CuMn2AlO6 in Ibca, No. 73 | r2SCAN+U | bulk modulus: 202 GPa
Cs6TlPb5Br18 in P-1, (001) surface | r2SCAN+rVV10 | surface energy: 0.26 J/m²
2H-SnS2 in P-3m1, No. 164 | HSE06+D3 | calculated band gap: 2.19 eV [experiment: band gap = 2.2 eV (n-type)]
LaCu3Ga2Rh2O12 in Pn-3, No. 201 | DFT-r2SCAN | shear modulus: 103 GPa | Young's modulus: 269 GPa
YAg8Al4 in I4/mmm, No. 139, (110)-oriented surface | DFT-r2SCAN | surface energy: 1.21 J/m²
WSi2O7 in P42212, No. 94 | DFT-r2SCAN | bulk modulus: 81 GPa
LiNb2S4 in R-3m, No. 166 | r2SCAN+rVV10 | net magnetic moment: 0.00 μB per atom
LaLuO3 in R-3, No. 148 | DFT-HSE06 | calculated least direct gap: 4.81 eV | calculated band gap with spin-orbit coupling: 4.78 eV | density: 7.49 g/cm³ | energy above competing phases: 41 meV/atom [experiment: LaLuO3 (Pnma): optical gap = 5.6 eV (at an unstated temperature, on a single crystal); LaLuO3 (perovskite, Pnma): optical gap = 5.6 eV]